DFT results

When YZnNS (R-3m) is calculated with DFT-LDA (remark: doubtful: it includes the strain energy of another functional's geometry), the energy of formation is -1.24 eV/atom.
Measurements on AlSb (phase not stated) find a band gap of 1.65 eV (77 K, indirect). When AlSb (P6_3/mmc, no. 194) is calculated with r2SCAN+D3(BJ), the theoretical band gap is 0.00 eV.
When Mo5VGe2 (P-4m2, no. 115) is calculated with GGA-PBEsol, the bulk modulus is 250 GPa.
When Hg2Cd2SeS2Te (Pm, no. 6) is calculated with N12, the volume is 28.5 Å³/atom.
We ran GGA-PBEsol on zinc-blende BeS ((110) biaxial strain, ε = +2%) and found that its lowest optical phonon at the zone centre (negative if imaginary) is 537.7 cm⁻¹, its mean lattice thermal conductivity at 300 K is 133.5 W/(m K) and its mean lattice thermal conductivity at 300 K with a single isotope of each element is 143.5 W/(m K).
We ran GGA-PBEsol on SnAuZrHf5 (Pmm2, no. 25) and found that its theoretical band gap is 0.00 eV.
We ran HSE06 hybrid DFT on Sn2AgHf (P4/mmm, no. 123) and found that its density of states within about 0.2 eV of the Fermi level is 0.396 states/eV per atom and its mean Fermi velocity is 6.005 10⁵ m/s.
When GaAl2N3 (I-4m2) (-3% biaxial strain in the (001) plane, other dimensions held) is calculated with DFT-LDA, the energy relative to the unstrained cell is 29.10 meV/atom and the mean in-plane stress, positive in tension is -15.74 GPa.
We ran MS-B86bl on GaCuLaSr (F-43m, no. 216) and found that its density of states within about 0.2 eV of the Fermi level is 0.699 states/eV per atom and its mean Fermi velocity is 4.408 10⁵ m/s.
We ran rVV10 on ordered ZrBr2.5Cl0.5 (Amm2, no. 38) and found that its bulk modulus is 14 GPa.
We ran r2SCAN meta-GGA on Sc2H2ClBr3 (P3m1) and found that its mean electron mass is 1.94 m_e.
We ran GGA-PBEsol on Ga2Zn2Mg2Sr (R-3m, no. 166) and found that its density of states within about 0.2 eV of the Fermi level is 0.273 states/eV per atom, its shear modulus (Hill average) is 39.91 GPa, its Young's modulus (Hill average) is 94.85 GPa, its elastic constant C11 is 125.5 GPa, its elastic constant C12 is 30.79 GPa and its elastic constant C13 is 19.17 GPa.
We ran GGA-PBEsol on ordered In0.2Ga0.8Sb (R3m, no. 160) and found that its volume is 29.7 Å³/atom.
We ran GGA-PBEsol on Sn2GePb5 (Pm, no. 6) ((001) biaxial strain, ε = +4.5%) and found that its longest distance from Sn to its first shell of neighbours is 3.034 Å and its strain normal to the (001) plane is -3.534 %.
We ran GGA-PBEsol on Rb3AuI2 (Immm) and found that its static permittivity is 5.9.
When InAl2Te3 (C2/m) is calculated with PET-OMat-S+D3(BJ) (machine-learned potential), the energy of formation is -0.29 eV/atom.
When ZrIn2Ga (I4/mmm) is calculated with HSE06 hybrid DFT (remark: without LO-TO splitting), the top optical phonon is 193 cm-1.
We ran PBEsol+SOC on AuPt2Hf3 (P4/mmm, no. 123) and found that its density of states within about 0.2 eV of the Fermi level is 0.834 states/eV per atom.
As measured, unstrained SiO2 (P42/mnm) has an optical gap of 8.75 eV (single crystal, 290 K, optical absorption threshold). When coesite (SiO2) (C2/c, no. 15) ((010) biaxial strain, ε = +0.5%) is calculated with r2SCAN meta-GGA, the theoretical smallest direct gap is 6.654 eV.
We ran r2SCAN+SOC on Mg3Ir2Fe (P4/mmm, no. 123) (remark: not the ground state) and found that its net moment is 0.52 μB/atom.
When TiHfGe2O8 (I-4, no. 82) (at a pressure of 2 GPa) is calculated with vdW-DF3-opt1, the volume is 9.8 Å³/atom.
When CdBeO2 (I-42d, no. 122) (at a pressure of 3 GPa) is calculated with TPSSh, the theoretical smallest direct gap is 2.434 eV.
When NbAlMg2O6 (R3, no. 146) is calculated with HSE06 hybrid DFT, the energy of formation is -2.87 eV/atom.
When Be5SSe4 (R3m) is calculated with HSE06 hybrid DFT (remark: doubtful: it includes the strain energy of another functional's geometry), the energy of formation is -0.98 eV/atom.
We ran GGA-PBEsol on La2RhAu (Amm2) (remark: without LO-TO splitting) and found that its top optical phonon is 143 cm-1.
Experiment gives unstrained Pt3Zr (Pm-3m) a volume of 15.88 Å³/atom (diffraction). We ran MS-B86bl on Cu3Au-type Pt3Zr ((001) biaxial strain, ε = +1.5%) and found that its volume is 16.3 Å³/atom.
When Zn3STe2 (Imm2) is calculated with HSE06 hybrid DFT, the theoretical band gap is 1.98 eV.
We ran r2SCAN meta-GGA on RhV (P2/m, no. 10) ((001) biaxial strain, ε = -1%) (remark: without LO-TO splitting) and found that its top optical phonon is 296 cm-1.
We ran PET-OMat-S (machine-learned potential) on Bi2Sr4Rb3KAs2 (Imm2, no. 44) and found that its highest zone-centre vibration of the computed cell is 150.7 cm⁻¹ and its energy of mixing from KRb3Sr4Bi4 and KRb3Sr4As4 in the I4mm structure is 8.257 meV/atom.
We ran GGA-PBEsol on Sn2NiSrGe (I4mm, no. 107) (remark: without LO-TO splitting) and found that its top optical phonon is 253 cm-1.
When VTi2Si2Ge (Cmmm, no. 65) is calculated with HSE06 hybrid DFT (remark: doubtful: it includes the strain energy of another functional's geometry), the energy of formation is -0.47 eV/atom.
When CuLaAs2 (R-3m, no. 166) is calculated with TM, the energy of formation is -0.62 eV/atom.